compound; space group; case; theory; result; lab value
trigonal TmGeO(10-13); P-3m1; -; r2SCAN meta-GGA; work function φ 3.85 eV; -
Ba4Ru2O9; P63/mmc; temperature: 300; Boltzmann equation in PET-MAD, on a structure that the potential relaxed and DFT didn't; "mean phonon thermal conductivity κph at room temperature from the Peierls-Boltzmann equation with a learned interatomic potential 1.15 W/mK; maximum directional lattice thermal conductivity κ_lat at room temperature (BTE with MLIP force constants) 1.24 W/mK; lowest directional lattice thermal conductivity at room temperature from the Boltzmann transport equation with a machine-learning interatomic potential 0.97 W/mK; highest-to-lowest directional ratio of lattice thermal conductivity κl at room temperature obtained by solving the BTE with a machine learning potential (MLP) 1.27; direction-averaged LTC in the isotopically pure limit at room temperature (MLP-based phonon BTE) 1.18 W/mK; MLIP-predicted mean relative line width of the phonon modes at room temperature from the Peierls-Boltzmann equation 4.51 %"; -
BiGeSe3; R-3; -; HSE06+D3; net spin moment 0.00 Bohr magnetons per atom; -
K2C8Br; R-3m; -; r2SCAN meta-GGA; net spin moment 0.00 Bohr magnetons per atom; -
cubic CaAl₃; Pm-3m; -; r2SCAN meta-GGA; "ratio of the two largest principal plasma energies (smaller/larger) 1; solar absorptance of a flat surface 29 %; visible light transmittance of a film 10 nm thick 9 %; −Re(ε)/Im(ε) at a wavelength of 350 nm 1.60; spectral reflectance at 350 nm 74 %; 350 nm reflectivity contrast between light polarizations 0 points"; -
cubic KSrSbO₃; P2₁3; temperature: 300; Boltzmann equation in r2SCAN; mean relative spectral width of the phonon modes at room temperature from Boltzmann transport theory at the r²SCAN level 21.57 %; -
orthorhombic CsHgScTeSe₂; Cmcm; -; HSEsol; atomic volume 31.5 Å³ per atom; -
monoclinic K₁₈Pr₁₆Se₃S₃₂; P2; gap: own, wavelength: 589, thickness: 500; r2SCAN+rVV10 with independent particles and r2SCAN+rVV10's gap, at long wavelengths; "long-wavelength refractive index (IPA) 2.29; IPA birefringence Δn(0) in the static limit 0.230"; -
YTiO3; P1; -; r2SCAN+U; atomic volume 13.0 Å³ per atom; YTiO3 (Pnma): volume = 11.47 Å³/atom (127 K, diffraction)
cubic Sr₆Mg₂₃Pb; Fm-3m; -; a learned potential, at 300 K with vibrations, on a structure that the potential relaxed and DFT didn't; V(300 K) from an ML potential including phonons 28.58 Å³ per atom; -
monoclinic Sr₃Pb₂Ti₆SnO₁₈; Cm; -; r2SCAN meta-GGA; formation energy -2.98 eV/atom; -
rhombohedral ZrTi₃N₃; R3m; -; r2SCAN meta-GGA; theoretical band gap 0.00 eV; -
Zn2Ni3O8; P4332; -; r2SCAN+U; net spin moment 0.00 Bohr magnetons per atom; -
FeNi; I41/amd; (001) surface; r2SCAN meta-GGA; specific surface energy 2.37 J/m2; -
monoclinic FeRuP₈; C2; -; r2SCAN meta-GGA; "ρ 4.40 g/cc; energy above the lowest-energy combination of other phases 25 meV/atom; cohesion energy 4.22 eV/atom"; -
rhombohedral BiCuTeSe; R3m; temperature: 300, bands: hse06, doping: 20; Boltzmann transport with scattering in proportion to the density of states (r2SCAN's bands fitted to HSE06's, with spin-orbit coupling); "S (n-type, 10²⁰ cm⁻³, 300 K, τ ∝ 1/DOS) 12 μV K⁻¹; Seebeck coefficient α at room temperature for 10²⁰ cm⁻³ hole doping with relaxation time τ ∝ 1/DOS 31 μV K⁻¹"; -
MnCo6As4; P-6m2; -; r2SCAN meta-GGA; atomic volume 12.6 Å³ per atom; -
triclinic Te₃SeO₈; P-1; -; r2SCAN+D4; εs 17.6; -
TmHO; Pnma; temperature: 300; r2SCAN meta-GGA; lattice thermal conductivity κL in the c direction at room temperature from the phonon BTE with the r2SCAN functional 14.70 W/mK; -
Cs2K2Se; R-3m; -; r2SCAN meta-GGA; "ρ 2.29 g/cc; energy above the lowest-energy combination of other phases 73 meV/atom; cohesion energy 1.84 eV/atom; density of states at the Fermi level 0.35 per eV per atom"; -
tetragonal ordered Hf₀.₅Ti₀.₅NbCN; P4/mmm; -; DFT (PBEsol); "shear elastic modulus 195 GPa; E-modulus 481 GPa"; -
orthorhombic zinc silicon diarsenide; I2₁2₁2₁; carriers: holes; HSE06 hybrid DFT; "hole mass mh along the lowest-mass direction with the HSE06 hybrid functional 0.36 mₑ; largest eigenvalue of the HSE06 hole effective mass tensor 0.49 mₑ; assured hole DOS mass mdh calculated with the HSE06 hybrid functional 0.38 mₑ; Nv*K* for holes (HSE06) 0.9; assured hole Fermi surface complexity factor (HSE06) 0.9; HSE06 minimum direct VB1–VB2 splitting near the VBM 0.05 eV"; -
tetragonal Na₃MgP; P4/nmm; -; r2SCAN meta-GGA; compression modulus 16 GPa; -
rhombohedral LaSm₂Th₄N₇; R-3m; -; r2SCAN, for the best-conducting or the mean polarisation; ħω_p of the lowest plasmon (most conductive polarisation or polarisation average) 2.08 eV; -
Hf4Zr6Co9AuSn2Bi8; P-4; temperature: 300; r2SCAN meta-GGA; "maximum directional lattice thermal conductivity at room temperature from the Boltzmann transport equation with r2SCAN 8.51 W/mK; isotopically pure average lattice thermal conductivity at room temperature (r2SCAN, BTE) 7.13 W/mK; 4-phonon to total scattering rate ratio for heat-carrying modes (phonon BTE, r2SCAN, 300 K) 2.5 %; thermal-conductivity-weighted median phonon mean free path at room temperature from r2SCAN BTE calculations 70.8 nm; κph,a (300 K, r2SCAN BTE) 6.32 W/mK; lattice thermal cond. κ_latt ∥ b (T = 300 K, r2SCAN, Boltzmann eq.) 6.32 W/mK"; -
tetragonal PbLa₂Se₄; I-42d; -; HSEsol; theoretical band gap 2.37 eV; PbLa2Se4 (I-43d): band gap = 1.26 eV (p-type)
orthorhombic Lu₃GeS₂; Immm; -; r2SCAN meta-GGA; "shear elastic modulus 64 GPa; E-modulus 156 GPa"; -
hexagonal Mg₂BiN; P6₃/mmc; -; r2SCAN meta-GGA; "degree of current spin polarization (negative when minority-spin dominated) 0.00 %; minimum plasma frequency over all directions 0.22 eV; largest principal plasma frequency 7.69 eV; ρ × λ 21.5 10⁻¹⁶ Ω m²; ρ0λ along the optimal transport axis 14.4 10⁻¹⁶ Ω m²; r.m.s. velocity on the Fermi surface 17.23 10⁵ m/s"; -
monoclinic niobium(IV) sulfide; C2/m; -; r2SCAN+rVV10; atomic volume 19.5 Å³ per atom; -
Ag2Ti2VO6(PO4); C2; -; r2SCAN+rVV10; formation energy -2.40 eV/atom; -
orthorhombic ZnSnO₂F₂; Pmmm; -; r2SCAN meta-GGA; "ρ 5.90 g/cc; energy above the lowest-energy combination of other phases 60 meV/atom; cohesion energy 4.20 eV/atom"; -
monoclinic TlRh₅S₈; C2/m; temperature: 600, bands: hse06, carriers: holes, doping: 19; AMSET without the carriers' screening of phonons (r2SCAN's bands fitted to HSE06's, with spin-orbit coupling); "μp at 600 K from AMSET 8 cm² V⁻¹ s⁻¹; hole mobility μh at 600 K along the second-highest-mobility axis (AMSET) 6 cm² V⁻¹ s⁻¹; POP share of the total hole scattering rate at 600 K (pure crystal) 97 %; polar optical phonon scattering rate of holes in the pure crystal at 600 K 205.6 per ps; hole mobility at p = 10¹⁹ cm⁻³ and 600 K (AMSET) 8 cm² V⁻¹ s⁻¹; AMSET-predicted p-type electrical conductivity at a carrier density of 10¹⁹ cm⁻³ and T = 600 K 12 S/cm"; -